optPBE-vdW run on monoclinic Pd₃AuZn (C2/c) finished: D(E) averaged from about 0.2 eV below to about 0.2 eV above E_F = 0.434 states/eV per atom
OFR2 run on tetragonal Mn₃N₂ (trimanganese dinitride) (I4/mmm) (remark: not the ground state) finished: magnetic moment = 1.37 μB per atom
PBEsol run on tetragonal Hf₅Ag₃ (P4/mmm), same cell size and shape as Hf₅Pd₃ finished: D(E) averaged from about 0.2 eV below to about 0.2 eV above E_F = 0.704 states/eV per atom
r2SCAN+D3(BJ) run on monoclinic ZrNbSnS₆ (Cm) finished: E_f = -1.17 eV atom⁻¹
SOGGA run on orthorhombic Ni₃Se₂ (nickel subselenide) (Cmcm) finished: V/N = 13.2 Å³/atom; vs measured: Ni3Se2 (R32): volume 15.21 Å³/atom (diffraction)
GW (G0W0 from r2SCAN) run on Li9BiSb2 (Immm), +0.75% biaxial strain in the (001) plane (remark: doubtful: the k-mesh, or the interpolation on it, may be too coarse) finished: theoretical bandgap energy = 1.06 eV
r2SCAN run on monoclinic Cd₂Zn₄S₂TeSe₃ (Cm), [001] axis strained uniaxially by +2% finished: directional harmonic mean hole mass ⟨1/m_h*⟩⁻¹ = 0.297 m₀, E_strain = 1.940 meV atom⁻¹, σ_uniaxial (tensile > 0) = 1.360 GPa
PBEsol run on monoclinic Sr₆AsP₂At₃ (C2/c) finished: directional harmonic mean hole mass ⟨1/m_h*⟩⁻¹ = 0.519 m₀, relative energy taking the C2/m atomic ordering with 67% unlike-species pairs as zero = 0.002 meV atom⁻¹
PBEsol run on tetragonal ordered HfFeIrIn₀.₅Ga₀.₅ (P4̄m2) finished: V/N = 15.0 Å³/atom
r2SCAN+rVV10 run on tetragonal Ti₅Ru₄Al (P4/mmm) finished: V/N = 14.6 Å³/atom
LDA run on tetragonal Ta₄Nb₃W (P4/mmm), [100] axis strained uniaxially by +1.6% finished: D(E) averaged from about 0.2 eV below to about 0.2 eV above E_F = 1.266 states/eV per atom
HSE06+D3 run on SiSe2 (P-3m1), +1.5% biaxial strain in the (0001) plane finished: strain perpendicular to the (0001) plane = -0.640 %